DFT results

C (R3̄m), two-dimensional crystal, 2 layers thick / r2SCAN meta-GGA (remark: doubtful) / work function Φ: 4.34 eV; vs observed: C (graphene, P63/mmc): work function 4.34 eV (monolayer, film)